DFT results

CdPTe3 (space group C2/m) by PET-OMAD-S+D3(BJ) (machine-learned potential) => frequency of the lowest Γ-point optical mode (negative values denote imaginary frequencies) -33.74 cm-1
Ba4CoRe2O12 (space group R-3m) by PBE+U => ΔEf -2.65 eV per atom
ordered Mg0.25Cd0.5Zn0.25Te (space group Cm), +1% biaxial strain in the (001) plane by GGA-PBE => maximum first-shell Cd–neighbour separation r_max 2.877 angstrom, out-of-plane strain ε⊥ for the (001) orientation -1.027 %
AgTe (space group F-43m) by MACE-MPA-0 (machine-learned potential) => volume per atom 32.5 Å3/atom; vs measured: AgTe (Pnma): volume 25.74 Å³/atom (diffraction)